Calculated properties

We ran PET-MAD-S 1.6 (machine-learned potential) on the (100) facet of orthorhombic ordered Ta₀.₅Nb₀.₅N (space group Imm2) (7.4 Å film) and found that its surface energy is 3.39 J/m2.

We ran DFT-PBEsol on rhombohedral Ge₂N₄Si (space group R3m) and found that its lattice constant a is 5.709 Å, its lattice constant c is 13.97 Å, its density is 5.797 g/cm³, its mean distance to the nearest neighbour is 1.867 Å and its mean distance from Si to its 4 nearest neighbours is 1.860 Å.

When triclinic ordered Si₀.₅Ge₀.₁Sn₀.₄ (space group P1) is calculated with DFT-PBE, the calculated band gap is 0.00 eV.

When monoclinic CdHg₃S₃Te₃Zn₂ (space group Cm) is calculated with DFT (r2SCAN), the highest zone-centre vibration of the computed cell is 292.2 cm⁻¹ and the energy of mixing from CdHgSTe and ZnHgSTe in the R3m structure is -0.365 meV/atom.

We ran PET-MAD-S 1.6 (machine-learned potential) on Ag2Al5 (space group R-3m) and found that its bulk modulus is 88 GPa.

We ran DFT (r2SCAN) on the (100) facet of monoclinic intermetallic NiCu₅ (space group C2/m) (8.2 Å film) and found that its surface energy is 1.63 J/m2.

We ran HSE03 on a neutral vacancy on the molybdenum sublattice (V(Mo)) in hexagonal MoSSe (space group P6₃mc) (24-atom cell) and found that its net spin moment of the cell is 0.001 μB and its largest spin moment on one atom is 0.001 μB.

When the (110) facet of orthorhombic cobalt nickel silicide (CoNiSi₂) (space group Pmm2) (4.3 Å film) is calculated with DFT (r2SCAN), the net moment is 0.25 μB/atom.

We ran PET-OMat-S (machine-learned potential) on an aluminum dopant on a cadmium site (Al(Cd)) in rhombohedral ordered Cd₀.₅Hg₀.₅Se₀.₅Te₀.₅ (space group R3m) (1 in 7) and found that its substitution energy is -0.01 eV.

When hexagonal tungsten disulphide (WS₂) (space group P6₃/mmc) is calculated with vdW-DF, the calculated smallest direct gap is 1.656 eV. In experiments on WS2 (P63/mmc), the smallest direct gap is 1.97 eV (spectroscopic ellipsometry).

We ran SevenNet-0 (machine-learned potential) on a neutral vacancy on the gold sublattice (V(Au)) in tetragonal intermetallic AuIn₄ (space group I4/mmm) (25-atom cell, In-rich) and found that its defect formation energy is -0.48 eV.

When rhombohedral ordered Cd₀.₂Zn₀.₈S (space group R3m) is calculated with PET-MAD-S 1.6 (machine-learned potential), the volume is 20.7 Å³/atom.

We ran PBEsol+D3 on a neutral phosphorus antisite on the antimony site (P(Sb)) in orthorhombic ordered AlP₀.₂₅As₀.₅Sb₀.₂₅ (space group Pmm2) (32-atom cell, from the pure elements) (remark: doubtful: it includes the strain energy of another functional's geometry) and found that its defect formation energy is -0.82 eV.

When a bismuth dopant on a tellurium site (Bi(Te)) (site 3 of 3) in trigonal ordered WSe₀.₅Te₁.₅ (space group P3m1) (1 in 12) is calculated with DFT (r2SCAN) (remark: doubtful: it includes the strain energy of another functional's geometry), the substitution energy is 1.59 eV.

We ran rVV10 on a sheet of tetragonal BiOBr (space group P4/nmm) (1 layer) and found that its ionization energy is 7.43 eV. When BiOBr (P4/nmm) is measured, the ionisation energy is 5.94 eV (as-prepared powder, UPS).

When SnGe2N4 (space group Pm) is calculated with DFT-PBE, the lattice constant a is 8.270 Å, the lattice constant b is 3.225 Å and the lattice constant c is 8.328 Å.

When the (110) facet of tetragonal ordered Hf₀.₅Ti₀.₅C (space group P4/mmm) (8.9 Å film) is calculated with PET-MAD-S 1.6 (machine-learned potential), the surface energy is 1.85 J/m2.

We ran r2SCAN+rVV10 on a nanosheet of orthorhombic ordered WS₁.₅Se₀.₅ (space group Pmn2₁) (1 layer) (remark: doubtful) and found that its ionization energy is 5.52 eV.

We ran DFT-PBEsol on the (001) facet of δ-hafnium mononitride (11.3 Å film) and found that its work function is 2.36 eV. In experiments on HfN (Fm-3m), the work function is 3.7 eV.

We ran DFT (LDA) on an iodine dopant on a tellurium site (I(Te)) (next to 3 W) in hexagonal niobium tungsten telluride (NbWTe₄) (space group P6̄m2) (25% I) and found that its density of states within about 0.4 eV of the Fermi level is 0.850 states/eV per atom.

We ran DFT-PBEsol on the (110) facet of chalcopyrite copper gallium ditelluride (6.4 Å film) and found that its ionization energy is 4.94 eV.

When the (112̄0) facet of aluminium nitride (AlN) (7.8 Å film) is calculated with DFT-PBEsol, the surface energy is 2.43 J/m2.

When orthorhombic ordered W₀.₅Mo₀.₅Si₂ (space group Cmmm) is calculated with DFT-PBEsol (remark: doubtful: it includes the strain energy of another functional's geometry), the energy of formation is -0.53 eV/atom.

We ran DFT-PBE on a germanium dopant on an aluminum site (Ge(Al)) (site 3 of 5) in triclinic Al₅As₄GaSb₂ (space group P1) (1 in 10) and found that its calculated gap between filled and empty levels is 0.000 eV.